According to r²SCAN, Au5InSb [P4/mmm] (remark: metallic, and in good metals electrons carry most of the heat) has an electronic thermal conductivity by Wiedemann Franz at 300 K of 31 W/(m K), a bulk over shear modulus of 6.61, a longitudinal sound speed of 3.00 km/s, a transverse sound speed of 1.06 km/s, a mean sound speed of 1.21 km/s, a Debye temperature of 132 K and a minimum lattice thermal conductivity of 0.38 W/(m K).
At the r²SCAN level, Ce2NbWN6 (cerium niobium tungsten nitride) [P2_1/c] shows a permittivity at 633 nm (ε1) of 9.6 and a permittivity at 633 nm (ε2) of 16.
Measurements on C5H12N2O (C2/c) find a volume of 8.28 Å³/atom (200 K, diffraction). At the r2SCAN+rVV10 level, C5H12N2O [C2/c] shows a volume of 7.5 Å³/atom.
According to r2SCAN shifted to the HSE06 gap, LaCuS2 (lanthanum copper sulfide) [P2_1/c] has a refractive index at long wavelengths of 2.76, an electronic permittivity of 7.59, a refractive index at 589 nm of 3.07, a birefringence at long wavelengths of 0.099, a birefringence at 589 nm of 0.204 and an onset of direct absorption at 1 per μm of 2.27 eV.
According to HSE06, BaAlSi4O3N5 [Cmc21] has a theoretical band gap of 4.56 eV.
At the r²SCAN level, intermetallic Zr2Ni9Al [P4/mmm] shows an absorption of a small sphere in water (400 to 700 nm) of 10 μm²/μm³ and an absorption of a small sphere in water (700 to 1350 nm) of 2.1 μm²/μm³.
At the r²SCAN level, Hg4InBr (mercury indium bromide) [P-1] shows a states at the Fermi level of 0.11 per eV per atom.
At the r²SCAN level, the 155Gd Mössbauer spectrum of GdNiP (gadolinium nickel phosphide) [P6_3/mmc] shows a mean isomer shift against a source in SmPd3 of 0.51 mm/s.
According to r²SCAN, intermetallic NaPdPb [Fmmm] has a plasma frequency of 4.53 eV, a rms Fermi velocity of 6.61 ×10⁵ m/s, a resistivity times mean free path of 17.3 ×10⁻¹⁶ Ω m², a lowest plasma frequency of 3.50 eV, a highest plasma frequency of 5.68 eV and a resistivity times mean free path along best axis of 12.1 ×10⁻¹⁶ Ω m².
According to r²SCAN, Ti5CoZn4 [P4/mmm] has a resistivity times mean free path along worst axis of 83.1 ×10⁻¹⁶ Ω m² and a spin polarisation of current of -3 %.
At the r²SCAN level, intermetallic NbVW [Cmme] shows a states at the Fermi level of 0.93 per eV per atom.
According to r2SCAN+rVV10 shifted to the HSE06 gap, GeSbF5 [P1] has a refractive index at long wavelengths of 1.69, an electronic permittivity of 2.87, a refractive index at 589 nm of 1.72, a birefringence at long wavelengths of 0.075, a birefringence at 589 nm of 0.085 and a Abbe number of 33.
At the r²SCAN level, La2Pt8B (lanthanum platinum boride) [Amm2] shows an elastic constant (C44) of 41.7 GPa, an elastic constant (C55) of 55.7 GPa and an elastic constant (C66) of 101 GPa.
At the r²SCAN level, YCuSnSe3 (yttrium copper tin selenide) [Cmcm] shows an energy above hull of 47 meV/atom, a cohesive energy of 4.21 eV/atom, a density of 5.92 g/cm³ and a formation energy with spin-orbit coupling of -1.066 eV/atom.
According to r²SCAN, Y4CuAu3 [Pmm2] has a plasma frequency of 3.53 eV, a rms Fermi velocity of 3.96 ×10⁵ m/s, a resistivity times mean free path of 16.7 ×10⁻¹⁶ Ω m², a lowest plasma frequency of 3.02 eV, a highest plasma frequency of 3.97 eV and a resistivity times mean free path along best axis of 13.9 ×10⁻¹⁶ Ω m².
At the r2SCAN+U+rVV10 level, CrP5O15 [Pc] shows a magnetic moment of 0.00 μB/atom.